Calculated properties

With SevenNet-0 (machine-learned potential), we obtain for TaBTe (space group R-3m) (remark: doubtful: it includes the strain energy of another functional's geometry) a formation enthalpy of -0.6 eV per atom.
Calculations on epsilon-indium monoselenide (uniaxial [0001] strain of +2.4%, laterally clamped) with HLE17 yield a theoretical E_gap of 1.1 eV. Experimentally, unstrained InSe (P-6m2) has a band gap of 1.31 eV (4 K, near-band-edge photoluminescence peak).
Calculations on MgY2Cu (space group P4/mmm) with HSE06 yield a frequency of the lowest Γ-point optical mode (negative values denote imaginary frequencies) of 96.64 1/cm.
With HSE06, we obtain for SnSb2Te4 (space group R-3m) (-1.2% equibiaxial strain in (0001)) a theoretical Eg (direct) of 0.576 eV.